First-principles data

Crystal	Space group	Case	measured	Method	Formation energy per atom [eV per atom]
nickel(II) orthosilicate	Cmmm, No. 65	-	Ni2SiO4 (olivine, Pnma): formation enthalpy -1397 kJ/mol, or -2.068 eV/atom (298.15 K, combined solution calorimetry and phase equilibria)	r²SCAN+U+rVV10	-2.0
BaPt(CN)4	P4/mmm, No. 123	-	-	r²SCAN	-0.3
RhZnGa2	P4_2nm, No. 102	treated as non-magnetic	-	r²SCAN	-0.4
Na2WTcO6	P2_1/c, No. 14	-	-	r²SCAN+U	-2.1
HfNi3Al2	P-3m1	-	-	r²SCAN	-0.6
Mn2AuGe	P4/mmm, No. 123	-	-	r²SCAN	-0.1
BaGeBr6	R-3, No. 148	-	-	rev-vdW-DF2	-1.1
BaPd4Ge4	I422, No. 97	-	-	r²SCAN	-0.5
rhodium vanadate	Cmcm, No. 63	-	-	r²SCAN+U	-1.8
Cr5BS8	F-43m	-	-	r²SCAN	-0.8
Mg3PoSe2	P6_3/mmc, No. 194	-	-	r²SCAN+rVV10	-1.2
monoclinic double perovskite Sr2InNbO6	-	-	-	r²SCAN	-2.9
SrLaMgReO6	P21	-	-	r²SCAN	-2.9
stannite Cu2HgSnSe4	I-42m	-	-	r²SCAN	-0.3
Hg3Ni2Te2F6	P-3m1, No. 164	-	-	r²SCAN	-1.5
YAuSi	P63/mmc	-	-	r²SCAN	-0.9